* MgCoO2 in R-3m: DFT (PBEsol) magnetization M 0.8 Bohr magnetons per atom
* fluorite-type CrH2: r2SCAN meta-GGA (remark: not the ground state; doubtful) magnetization M 1.0 Bohr magnetons per atom
* MnLi2F6 in P4_2/mnm, -2.4% biaxial strain in (001), no Poisson relaxation: DFT (PBEsol) magnetization M 0.3 Bohr magnetons per atom
* VSe in Cmcm: HSEsol magnetization M 0.0 Bohr magnetons per atom
* RuTaO4 in P2_1/c: DFT (PBE) magnetization M 0.2 Bohr magnetons per atom
* CrAgS2 in P-3m1, at the lattice parameters of NaCrS2: r2SCAN meta-GGA magnetization M 0.8 Bohr magnetons per atom
* Y3Fe4Al7 in Immm: DFT (PBE) magnetization M 0.0 Bohr magnetons per atom
* CsFeS2 in Immm, +3% biaxial strain in the (001) plane, other dimensions held: DFT (PBE) magnetization M 0.0 Bohr magnetons per atom
* MnTe in Fm-3m, +1.5% biaxial strain in (111), no Poisson relaxation: DFT (PBE) (remark: not the ground state) magnetization M 2.2 Bohr magnetons per atom
* VSeTe in P3m1: PBE+D3(BJ) magnetization M 0.3 Bohr magnetons per atom
* Mn3Ga in Pm: r2SCAN meta-GGA magnetization M 0.0 Bohr magnetons per atom; vs observed: Mn3Ga (D0_22, I4/mmm): saturation moment per atom 0.1 μB
* CoMnRuSi in F-43m: r2SCAN meta-GGA magnetization M 1.0 Bohr magnetons per atom; vs observed: CoMnRuSi (alloy, Fm-3m): saturation moment per atom 0.98 μB (3 K, vibrating sample magnetometry)
* MnInSr2O5F in Pmmm: DFT (PBEsol) (remark: not the ground state) magnetization M 0.3 Bohr magnetons per atom
* PdCoFe2 in Cmmm, ε_biax = +2% in the (010) plane: DFT (PBEsol) magnetization M 1.9 Bohr magnetons per atom
* FePt2Ni in P4/mmm, +0.75% shear strain between [100] and [001]: DFT-LDA magnetization M 1.1 Bohr magnetons per atom
* PbCdFe4Mn2 in R-3m: TPSS magnetization M 1.9 Bohr magnetons per atom
* Ni in Fm-3m, ε_biax = +1.6% in the (111) plane: DFT (PBEsol) magnetization M 0.6 Bohr magnetons per atom; vs observed: unstrained Ni (fcc, Fm-3m): saturation moment per atom 0.61 μB (298 K)
* Ni2PdPtFe4 in Pmm2, ε_biax = -4.5% in the (100) plane: r2SCAN meta-GGA magnetization M 1.8 Bohr magnetons per atom
* B1 HoP: DFT (PBEsol) (remark: not the ground state) magnetization M 1.9 Bohr magnetons per atom
* SrPbRu2O6 in Imm2: DFT-LDA magnetization M 0.3 Bohr magnetons per atom
* Sn2NiCo2Y in P-62m: DFT (PBE) magnetization M 0.2 Bohr magnetons per atom
* Cs6Gd4Hg12Tl in Immm: PBE+U magnetization M 0.0 Bohr magnetons per atom
* CuCrO2 in C2/m, +0.5% biaxial strain in the (001) plane: PW91 magnetization M 0.0 Bohr magnetons per atom
* CuCo in P6_3/mmc: DFT (PBEsol) magnetization M 0.8 Bohr magnetons per atom
* Fe2PS5 in Imma: DFT (PBEsol) magnetization M 0.1 Bohr magnetons per atom
* CoCdO2 in P-4m2, under uniaxial strain of +0.5% in the [110] direction: DFT (PBEsol) magnetization M 0.0 Bohr magnetons per atom
* Ni2RuSi in Fm-3m, at the lattice parameters of RuNi2Ge: LAK magnetization M 0.7 Bohr magnetons per atom
* Mg2LaNi9 in R-3m, +0.5% biaxial strain in the (0001) plane: DFT (PBEsol) (remark: doubtful) magnetization M 0.2 Bohr magnetons per atom
* Mn2OSe in R-3m, at the lattice parameters of Fe2OSe: DFT (PBEsol) magnetization M 1.9 Bohr magnetons per atom
* VZrSSe3 in P3m1: DFT-LDA magnetization M 0.2 Bohr magnetons per atom
* Pb2RuZrO6 in I4/m: PW91 magnetization M 0.2 Bohr magnetons per atom
* Ni2V3Ba5O15 in P-3m1: r2SCAN meta-GGA magnetization M 0.1 Bohr magnetons per atom